PBEsol run on In2Se (indium(I) selenide) (No. 12), biaxially strained by +2.4% in the (100) plane finished: lattice constant a = 11.82 Å, lattice constant b = 4.452 Å, lattice constant c = 8.152 Å, density = 6.386 g/cm³, mean distance to the nearest neighbour = 2.814 Å, shortest distance from Se to its first shell of neighbours = 2.767 Å [experiment: unstrained In2Se (phase not stated): density = 6.17 g/cm³]
PBEsol run on CoPtPdCu (P4mm), spins parallel finished: lattice constant a = 2.699 Å, lattice constant c = 7.130 Å, density = 13.56 g/cm³, mean distance to the nearest neighbour = 2.597 Å
PBEsol run on Ag5In2Sn2 (P-3m1), at 0.5 GPa finished: lattice constant a = 4.696 Å, lattice constant c = 9.473 Å, density = 9.238 g/cm³, mean distance to the nearest neighbour = 2.852 Å, mean distance from the Ag site to its 6 nearest neighbours = 2.901 Å
HSE06 run on Cd6HfO8 (No. 225), at 2 GPa finished: lattice constant a = 9.366 Å, density = 7.931 g/cm³, mean distance to the nearest neighbour = 2.222 Å, mean distance from the Hf site to its 6 nearest neighbours = 2.085 Å
HSE06 run on zircon lutetium orthovanadate, biaxially strained by -1.5% in the (001) plane finished: lattice constant a = 6.947 Å, lattice constant c = 6.282 Å, density = 6.351 g/cm³, mean distance to the nearest neighbour = 1.783 Å, shortest distance from O to its first shell of neighbours = 1.694 Å, longest distance from O to its first shell of neighbours = 1.694 Å [experiment: LuVO4 (zircon-type, I41/amd): a = 7.024, c = 6.229 Å (single crystal, 296 K, single-crystal X-ray diffraction), density = 6.266 g/cm³ (single crystal, 296 K, X-ray density, single-crystal X-ray diffraction)]
r²SCAN+D3(BJ) run on Se (selenium) (No. 166) (remark: doubtful) finished: lattice constant a = 3.419 Å
r2SCAN run on Au4In3Sb3 (P3m1), +2% biaxial strain in the (0001) plane finished: lattice constant a = 4.677 Å, lattice constant c = 13.02 Å, density = 10.08 g/cm³, mean distance to the nearest neighbour = 2.829 Å, shortest distance from Au to its first shell of neighbours = 2.761 Å, longest distance from Au to its first shell of neighbours = 3.223 Å
PBEsol run on WPt2Co (No. 63), at 4 GPa finished: lattice constant a = 5.314 Å, lattice constant b = 9.425 Å, lattice constant c = 4.368 Å, density = 19.22 g/cm³, mean distance to the nearest neighbour = 2.621 Å, shortest distance from W to its first shell of neighbours = 2.621 Å
r2SCAN run on Hf6InGaN (F-43m) finished: lattice constant a = 8.779 Å, density = 12.46 g/cm³, mean distance to the nearest neighbour = 2.432 Å
r2SCAN run on Zr3Ti3Ir2 (No. 155) finished: lattice constant a = 7.508 Å, lattice constant c = 8.734 Å, density = 9.368 g/cm³, mean distance to the nearest neighbour = 2.655 Å
r2SCAN run on Cd3Sn2Se2Te3 (No. 12) finished: lattice constant a = 14.19 Å, lattice constant b = 4.327 Å, lattice constant c = 10.55 Å, density = 6.640 g/cm³, mean distance to the nearest neighbour = 2.875 Å, β of the conventional cell = 120.5 °
r²SCAN+D3(BJ) run on NbW3S4Se4 (No. 44) finished: lattice constant a = 3.273 Å, lattice constant b = 25.38 Å, lattice constant c = 5.665 Å, density = 7.682 g/cm³, mean distance to the nearest neighbour = 2.456 Å, shortest distance from Nb to its first shell of neighbours = 2.438 Å
r²SCAN+rVV10 run on GeC (germanium carbide) (No. 156), biaxially strained by -1% in the (0001) plane finished: lattice constant a = 2.851 Å, lattice constant c = 10.62 Å, density = 5.636 g/cm³, mean distance to the nearest neighbour = 1.862 Å, shortest distance from C to its first shell of neighbours = 1.712 Å, longest distance from C to its first shell of neighbours = 1.976 Å
PBEsol run on Hf3Pt (No. 63) finished: lattice constant a = 3.243 Å, lattice constant b = 10.84 Å, lattice constant c = 9.124 Å, density = 15.13 g/cm³, mean distance to the nearest neighbour = 2.714 Å
r2SCAN run on HfZrPt12In2 (No. 139), biaxially strained by +4.5% in the (110) plane finished: lattice constant a = 5.671 Å, lattice constant c = 16.72 Å, density = 17.63 g/cm³, mean distance to the nearest neighbour = 2.798 Å, shortest distance from In to its first shell of neighbours = 2.836 Å, longest distance from In to its first shell of neighbours = 3.006 Å
r2SCAN run on In2Sc3GaN6 (No. 6) finished: lattice constant a = 5.566 Å, lattice constant b = 3.204 Å, lattice constant c = 7.791 Å, density = 6.195 g/cm³, mean distance to the nearest neighbour = 2.220 Å, β of the conventional cell = 90.42 °
PBEsol run on Pd6CoAl2 (No. 69) finished: lattice constant a = 3.986 Å, lattice constant b = 10.41 Å, lattice constant c = 12.03 Å, density = 10.00 g/cm³, mean distance to the nearest neighbour = 2.537 Å, shortest distance from Al to its first shell of neighbours = 2.515 Å
r2SCAN run on antiperovskite Sr3SnO (Pm-3m) finished: lattice constant a = 5.153 Å, density = 4.825 g/cm³, mean distance to the nearest neighbour = 2.790 Å, shortest distance from Sn to its first shell of neighbours = 3.644 Å, longest distance from Sn to its first shell of neighbours = 3.644 Å [experiment: a = 5.138 Å (cubic antiperovskite, X-ray diffraction), density = 4.78 g/cm³ (perovskite type)]
PBEsol run on Ga3B5N6Sb2 (No. 6), at 2.5 GPa finished: lattice constant a = 4.990 Å, lattice constant b = 5.500 Å, lattice constant c = 7.017 Å, density = 5.093 g/cm³, mean distance to the nearest neighbour = 1.618 Å, shortest distance from B to its first shell of neighbours = 1.384 Å
r2SCAN run on Co4Ni (No. 71), biaxially strained by +0.8% in the (100) plane finished: lattice constant a = 2.452 Å, lattice constant b = 3.538 Å, lattice constant c = 12.48 Å, density = 9.030 g/cm³, mean distance to the nearest neighbour = 2.452 Å, shortest distance from Co to its first shell of neighbours = 2.452 Å
r2SCAN run on Al2NP (No. 160) finished: lattice constant a = 3.458 Å, lattice constant c = 17.36 Å, density = 2.742 g/cm³, mean distance to the nearest neighbour = 2.025 Å, shortest distance from P to its first shell of neighbours = 2.244 Å, longest distance from P to its first shell of neighbours = 2.337 Å
r²SCAN+rVV10 run on Mg2Ge5ZnO8 (No. 99), at 0.5 GPa finished: lattice constant a = 3.727 Å, lattice constant c = 15.45 Å, density = 4.682 g/cm³, mean distance to the nearest neighbour = 2.021 Å, shortest distance from O to its first shell of neighbours = 1.899 Å, longest distance from O to its first shell of neighbours = 2.121 Å
PBEsol run on Sc5Co4Sb (No. 123), non-spin-polarized finished: lattice constant a = 3.074 Å, lattice constant c = 17.09 Å, density = 5.987 g/cm³, mean distance to the nearest neighbour = 2.699 Å
HSE06 run on In4GaN5 (No. 87) finished: lattice constant a = 7.207 Å, lattice constant c = 4.587 Å, density = 8.349 g/cm³, mean distance to the nearest neighbour = 2.212 Å, shortest distance from N to its first shell of neighbours = 2.162 Å, longest distance from N to its first shell of neighbours = 2.408 Å
r2SCAN run on Co2C (dicobalt carbide) (No. 58), uniaxial strain ∥ [100]: -2.25% finished: lattice constant a = 4.225 Å, lattice constant b = 4.371 Å, lattice constant c = 2.877 Å, density = 8.117 g/cm³, mean distance to the nearest neighbour = 1.877 Å, shortest distance from Co to its first shell of neighbours = 1.877 Å [experiment: Co2C (Pnnm): a = 4.465 Å (powder, on the paper's own axes); unstrained Co2C (Pnnm): density = 7.76 g/cm³]
PBEsol run on bismuth-IV (No. 64), uniaxial strain ∥ [010]: -2% finished: lattice constant a = 11.45 Å, lattice constant b = 6.527 Å, lattice constant c = 6.567 Å, density = 11.31 g/cm³, mean distance to the nearest neighbour = 3.288 Å, shortest distance from Bi to its first shell of neighbours = 3.238 Å [experiment: Bi (Cmce): a = 4.53, c = 4.87 Å (film, 1 layer, 295 K, STM, on the paper's own axes); unstrained Bi (arsenic structure, R-3m): density = 9.75 g/cm³]
r2SCAN run on Ca5Pt4 (No. 12) finished: lattice constant a = 10.60 Å, lattice constant b = 4.317 Å, lattice constant c = 10.21 Å, density = 7.539 g/cm³, mean distance to the nearest neighbour = 2.828 Å, β of the conventional cell = 112.3 °
r²SCAN+D3(BJ) run on C4HN5 (P21/c), +1% uniaxial strain along [100] finished: lattice constant a = 6.041 Å, lattice constant b = 10.85 Å, lattice constant c = 7.510 Å, density = 1.611 g/cm³, mean distance to the nearest neighbour = 1.196 Å, shortest distance from H to its first shell of neighbours = 1.023 Å [experiment: C4HN5 (P21/c): a = 6.016, b = 11.217, c = 7.562 Å (single crystal, 200 K, single-crystal X-ray diffraction, on the paper's own axes)]
HSE06+D3 run on C8H26Al2N4 (No. 2), at 3 GPa finished: lattice constant a = 5.714 Å, lattice constant b = 6.457 Å, lattice constant c = 8.213 Å, density = 1.374 g/cm³, mean distance to the nearest neighbour = 1.176 Å, shortest distance from H to its first shell of neighbours = 1.087 Å
rVV10 run on TaMnSe5 (P21/m) (remark: not the ground state) finished: lattice constant a = 9.255 Å, lattice constant b = 3.576 Å, lattice constant c = 10.54 Å, density = 6.650 g/cm³, mean distance to the nearest neighbour = 2.547 Å, β of the conventional cell = 115.5 °
PBEsol run on RuCo4Si5 (Cmmm) finished: lattice constant a = 3.896 Å, lattice constant b = 19.30 Å, lattice constant c = 2.892 Å, density = 7.287 g/cm³, mean distance to the nearest neighbour = 2.375 Å
r2SCAN run on Ti5Si (No. 155), at 2.5 GPa finished: lattice constant a = 5.001 Å, lattice constant c = 13.20 Å, density = 4.659 g/cm³, mean distance to the nearest neighbour = 2.713 Å, shortest distance from Si to its first shell of neighbours = 2.683 Å, longest distance from Si to its first shell of neighbours = 2.895 Å